First-principles data

[r2SCAN meta-GGA] Ba₂NF in No. 166: lattice constant a = 3.994 Å, lattice constant c = 19.92 Å, density = 5.569 g/cm³, mean distance to the nearest neighbour = 2.799 Å
[r2SCAN meta-GGA] Cu₂AlGaCl₈ in No. 5: highest zone-centre vibration of the computed cell = 486.4 cm⁻¹, energy of mixing from CuGaCl4 and CuAlCl4 in the I-4 structure = -0.017 meV/atom
[DFT-LDA] D1a WNi₄: volume = 11.0 Å³/atom; vs experimental value: volume = 11.67 Å³/atom (diffraction)
[HISS] B₂Al₂NAsP₂ in No. 5: mean electron mass = 0.28 m_e